When unstrained Bi2OS2 (P4/nmm) is measured, a = 3.961, c = 13.808 Å (powder XRD). Within HSE06+D3, Bi2OS2 (space group P4/nmm) (-1.5% biaxial strain in the (001) plane) is found to have an a-axis lattice constant of 3.871 Å, a unit-cell edge length c of 14.15 Å, a ρ_calc of 7.803 g cm⁻³, a mean nearest-neighbour distance of 2.478 Å, a d_min(O–first shell) of 2.314 Å and a largest O–ligand distance in the first coordination shell of 2.314 Å. C28H24N2O4S4 (space group P-1, triclinic) (at 1.5 GPa) was studied in HSE06+D3(BJ) (remark: doubtful: the cell isn't fully relaxed), where its electron effective mass equals 1.74 m0. CrHfF6 (space group I4/mmm, tetragonal) (spins alternating (101) planes) was studied in HSE06 hybrid DFT, where its computed band gap E_g equals 4.18 eV. Within HSE06 hybrid DFT, Cs2LiRhF6 (space group P-3m1, trigonal) (remark: doubtful: it includes the strain energy of another functional's geometry) is found to have an E_f of -2.59 eV/atom. Ga4AlN2Sb3 (space group R3m, rhombohedral) was studied in r2SCAN meta-GGA, where its ρ_calc equals 5.492 g cm⁻³, its mean nearest-neighbour distance equals 2.266 Å, its a-axis lattice constant equals 3.885 Å, its unit-cell edge length c equals 48.51 Å and its mean distance between the antimony site and the 4 closest atoms equals 2.558 Å. TiTe3 (space group P4/mmm, tetragonal) (+1% biaxial strain in the (110) plane) was studied in SCAN+rVV10, where its magnetic moment per atom equals 0.50 μB/atom. Within HSEsol, CH8N4O4Se (space group P-1, triclinic) is found to have an electron effective mass of 0.87 m0. In the lab, RbSc5Te8 (C2/m) shows a = 21.306, b = 4.139, c = 10.22 Å (on the paper's own axes). Within r2SCAN meta-GGA, RbSc5Te8 (space group C2/m, monoclinic) (+2% uniaxial strain along [100]) is found to have an a-axis lattice constant of 21.96 Å, a lattice constant b of 4.173 Å, a unit-cell edge length c of 10.29 Å, a ρ_calc of 4.850 g cm⁻³, a mean nearest-neighbour distance of 2.969 Å and a d_min(Rb–first shell) of 3.882 Å. Within r²SCAN+rVV10, a sheet of ZrSnSe4 (-1% biaxial strain in its plane) is found to have a density of states within about 0.2 eV of the Fermi energy of 0.141 states/eV per atom. Within DFT (PBEsol), Li6PO5I (space group F-43m, cubic) (+3% biaxial strain in the (001) plane, other dimensions held) is found to have an electron effective mass of 0.50 m0. Within MACE-MPA-0 (machine-learned potential), Co2Zn2SnSi (space group Amm2) is found to have an average volume per atom of 15.4 A^3/atom. As measured, unstrained BiO2 (C2/c) has a volume of 13.98 Å³/atom (diffraction). Within PET-MAD-S 1.6 (machine-learned potential), BiO2 (space group C2/c, monoclinic) (+1% biaxial strain in the (001) plane) is found to have an average volume per atom of 14.4 A^3/atom. MgPd5Ag2 (space group I4/mmm, tetragonal) was studied in DFT (PBEsol), where its E_f equals -0.25 eV/atom. Experiment gives unstrained BaAl2O4 (P63) a band gap of 5.8 eV (approximate). Within HSE06 hybrid DFT, BaAl2O4 (space group P6322) (+2.4% biaxial strain in the (0001) plane) is found to have a computed minimum direct band gap of 5.526 eV, a total energy per atom referenced to zero strain of 9.390 meV atom⁻¹ and a mean in-plane normal stress in the tension-positive convention of 4.308 GPa. Within r2SCAN meta-GGA, MnSn6 (space group Cmcm, orthorhombic) is found to have a density of states within about 0.4 eV of the Fermi energy of 0.530 states/eV per atom, a spin polarization near E_F of -6.79 % and a largest atomic spin magnetic moment of 3.895 Bohr magnetons. HP2-SiS2 was studied in DFT-LDA, where its electron effective mass equals 0.94 m0. HfV2CrC4 (space group R3m, rhombohedral) was studied in DFT (PBEsol), where its magnetic moment per atom equals 0.14 μB/atom. Cs2RbTl3I6 (space group C2/m, monoclinic) (-1.2% biaxial strain in the (001) plane) was studied in DFT (PBEsol), where its average volume per atom equals 46.4 A^3/atom. Al5PAs2Sb2 (space group I-4m2, tetragonal) (on the lattice of Ga5PAs2Sb2) was studied in r2SCAN meta-GGA, where its mean nearest-neighbour distance equals 2.487 Å and its mean distance between the aluminum site and the 4 closest atoms equals 2.520 Å. Within DFT (PBEsol), Au8Zn2Mg (space group C2/m, monoclinic) is found to have a bulk modulus B_0 of 145 GPa. Within DFT (PBEsol), BaCu4Se3 (space group Cmcm) (-1.5% biaxial strain in the (100) plane) is found to have an average volume per atom of 19.0 A^3/atom. PbAg2GeO4 (space group I222) (at 4 GPa) was studied in r2SCAN meta-GGA, where its largest Ag–ligand distance in the first coordination shell equals 2.318 Å and its volume change equals -3.912 %. SrPb2SnTe4 (space group P4/mmm, tetragonal) (+2.25% shear strain between [110] and [001]) was studied in HSE12, where its computed minimum direct band gap equals 1.192 eV. Within rVV10, C8H7SbTe2 (space group P21) (-1.5% biaxial strain in the (001) plane, other dimensions held) is found to have a total energy per atom referenced to zero strain of 1.105 meV atom⁻¹ and a mean in-plane normal stress in the tension-positive convention of -0.871 GPa.